Simulation summary

HSE06@PBE run on GaN in R-3m finished: theoretical energy band gap = 1.7 eV [observed: GaN (wurtzite, P63mc): band gap = 3.4 eV (optical)]